{"compound": "21H-SiC", "space_group": "P3m1", "experimental value": "SiC (R3m): volume = 10.35 Å³/atom (diffraction)", "method": "PET-OMAD-S (machine-learned potential)", "atomic volume [A^3/atom]": 10.3}